Task: estimate the DFT (PBEsol) result for rhombohedral Na2TiMoO6 in R3, rhombohedral (under biaxial strain of -3% in the (0001) plane).
Answer: lattice constant a 5.233 Å, lattice constant c 13.70 Å, density 4.382 g/cm³, mean distance to the nearest neighbour 1.910 Å, shortest distance from Na to its first shell of neighbours 2.286 Å and longest distance from Na to its first shell of neighbours 2.485 Å

Task: estimate the rSCAN result for a 2D slab of indium monoselenide (InSe) (strained +4.8% along both in-plane axes).
Answer: mean electron effective mass 0.18 electron masses

Task: estimate the DFT (PBE) result for a sheet of WS2.
Answer: calculated smallest direct gap 1.815 eV

Task: estimate the SevenNet-0 (machine-learned potential) result for tetragonal PbSnZr2O6 in P4/mmm, tetragonal.
Answer: shear modulus (Hill average) 64.82 GPa, Young's modulus (Hill average) 171.4 GPa, elastic constant C11 292.8 GPa, elastic constant C12 96.75 GPa, elastic constant C13 93.89 GPa and elastic constant C33 294.6 GPa

Task: estimate the DFT (PBEsol) result for Li2AuSn in F-43m (+2.4% biaxial strain in the (111) plane).
Answer: volume 17.3 Å³ per atom
When unstrained Li2AuSn (F-43m) is measured, the volume is 16.68 Å³/atom (diffraction).

Task: estimate the DFT (PBE) result for tetragonal TiCoGa5 in P4/mmm, tetragonal (uniaxial [001] strain of -2%).
Answer: mean transverse strain 0.667 %

Task: estimate the PET-OMat-S (machine-learned potential) result for sphalerite (zinc sulfide).
Answer: shear modulus (Hill average) 33.52 GPa, Young's modulus (Hill average) 86.64 GPa, elastic constant C11 96.96 GPa, elastic constant C12 55.72 GPa, elastic constant C44 46.44 GPa and Poisson's ratio (Hill average) 0.292
As measured, it has a shear modulus of 31.2 GPa (β), a Young's modulus of 75 GPa (zincblende), a C11 of 104 GPa (cubic, single crystal), a C12 of 62.7 GPa (zinc blende), a C44 of 45.1 GPa (cubic, single crystal, 302 K) and a Poisson's ratio of 0.29 (sphalerite, CVD material).

Q: What does DFT (r2SCAN) give for GaAlN2 in P3m1 (+0.5% biaxial strain in the (0001) plane)?
A: The hole mass (harmonic mean over directions) is 1.002 m_e.